1. K5H4F (Immm): DFT-r2SCAN (remark: without LO-TO splitting) maximum zone-center phonon frequency (no LO-TO splitting) 787 cm-1
2. tetragonal Ta2Ag (I4/mmm, #139): DFT-r2SCAN ρ_calc 14.73 g/cc, average nearest-neighbor distance 2.793 Å, a-axis lattice constant 2.793 Å, cell length c 13.58 Å, average nearest-neighbor distance at the 12-coordinate Ta site 2.932 Å
3. rhombohedral BaSrPdGa (R3m, #160), external pressure of 2 GPa: PET-OMAD-S (machine-learned potential) atomic volume 31.6 Å^3/atom
4. hexagonal ScZrCu4Ga2 (P-6m2, #187): DFT-r2SCAN intrinsic resistivity at 300 K 23.9 μΩ cm
5. K3TaS4 (I-43m): DFT-HSE06 theoretical band gap 3.51 eV
6. tetragonal Al2TeSe4 (I4/m, #87): PBEsol+D3(BJ) elastic stiffness coefficient c44 25.08 GPa, Poisson's ratio (Hill) 0.184, polycrystalline longitudinal sound velocity 3.806 km/s, isotropic aggregate VS 2.368 km/s, Debye temperature ΘD from the average sound velocity 272.1 K
7. triclinic As2SnSe5 (P1, #1), in the Sb2SnSe5 lattice: r2SCAN+D3(BJ) lowest zone-center optical phonon frequency (negative if imaginary) 33.97 cm-1
8. triclinic Ga2Al2S2Te3Se (P1, #1): PBEsol+D3 ΔHf -0.56 eV per atom
9. Ag2Pt3Zn (P4/mmm): v2-sregTM N(E) within ~0.2 eV of EF 0.394 states/eV per atom
10. orthorhombic HgZnS2 (Pna2_1, #33), +1% equibiaxial strain in (001): DFT-HSE06 longest Zn–neighbour distance in the first coordination sphere 2.373 Å, out-of-plane strain normal to (001) -0.706 %
11. Pd5Ga (P-62m): DFT-r2SCAN atomic volume 14.7 Å^3/atom
12. triclinic K6B2AsP3 (P1, #1): PBEsol+SOC theoretical Eg^dir 1.812 eV
13. tetragonal K2H2S (I4/mmm, #139): DFT-r2SCAN atomic volume 20.5 Å^3/atom
14. tetragonal Hf3Si2 (P4/mbm, #127), +1% equibiaxial strain in (001): MS-PBEl N(E) within ~0.2 eV of EF 0.695 states/eV per atom, energy relative to the unstrained structure 2.458 meV atom⁻¹, direction-averaged in-plane stress σip (positive for tension) 2.174 GPa
15. B2 NiAl (Pm-3m): r2SCAN+rVV10 N(E) within ~0.2 eV of EF 0.401 states/eV per atom, ⟨vF⟩ 7.177 10⁵ m/s
16. monoclinic Sr2Sc2O5 (C2/m, #12), external pressure of 5 GPa: DFT-r2SCAN a-axis lattice constant 11.37 Å, cell parameter along the b axis 4.034 Å, cell length c 6.433 Å, ρ_calc 4.714 g/cc, average nearest-neighbor distance 2.147 Å, shortest Sr nearest-neighbour distance 2.426 Å
17. Mg2PAt (I-42d): DFT-HSE06 theoretical band gap 2.40 eV
18. orthorhombic antimony trisulfide: DFT (LDA) lowest zone-center optical phonon frequency (negative if imaginary) 27.74 cm-1
19. tetragonal LaRu2SiP (I4mm, #107): revTPSS theoretical band gap 0.00 eV
20. hexagonal Nb4InSiC2 (P-6m2, #187): DFT-PBEsol N(E) within ~0.2 eV of EF 0.429 states/eV per atom, G_VRH 103.3 GPa, polycrystalline Young's modulus (Hill) 262.8 GPa, elastic stiffness coefficient c11 298.7 GPa, elastic stiffness coefficient c12 111.8 GPa, elastic stiffness coefficient c13 154.0 GPa
21. tetragonal LiCuSc2Te4 (I-42m, #121): optB88-vdW directionally averaged hole effective mass (harmonic mean) 1.259 m_e, G_VRH 8.21 GPa, polycrystalline Young's modulus (Hill) 22.92 GPa, elastic stiffness coefficient c11 43.56 GPa, elastic stiffness coefficient c12 33.65 GPa
22. orthorhombic CsLaLuF7 (Amm2, #38): DFT-HSE06 theoretical Eg^dir 8.355 eV
23. hexagonal PbMgSSe (P6_3mc, #186), external pressure of 1 GPa: SCAN+rVV10 atomic volume 26.3 Å^3/atom
24. trigonal TaWSe2Te2 (P3m1, #156), -0.5% equibiaxial strain in (0001): rVV10 theoretical band gap 0.00 eV
25. HfSe2 (R-3m), at 1 GPa: revPBE0 theoretical band gap 1.65 eV [lab value: HfSe2 (P-3m1) at ambient pressure: band gap 1.1 eV]
26. 1T-NbSe2 (P-3m1), +1.5% uniaxial strain along [1-100]: GFN1-xTB (tight binding) N(E) within ~0.2 eV of EF 1.228 states/eV per atom, ⟨vF⟩ 1.991 10⁵ m/s
27. rhombohedral InGa4P2As3 (R3m, #160), -2.4% equibiaxial strain in (0001): DFT-HSE06 atomic volume 22.1 Å^3/atom
28. tetragonal BaMnGa2Ge (P4/mmm, #123): DFT (LDA) N(E) within ~0.2 eV of EF 0.429 states/eV per atom
29. monoclinic Y2HfN3 (C2/m, #12): WC N(E) within ~0.4 eV of EF 0.184 states/eV per atom
30. Ga2AlBSb4 (I-42m): DD-r2SCANH theoretical Eg^dir 1.270 eV
31. NiSe6I2 (P-1): DFT (LDA) atomic volume 24.9 Å^3/atom
32. tetragonal Pt2CuGa (I4/mmm, #139): DFT-PBEsol Debye temperature ΘD from the average sound velocity 296.7 K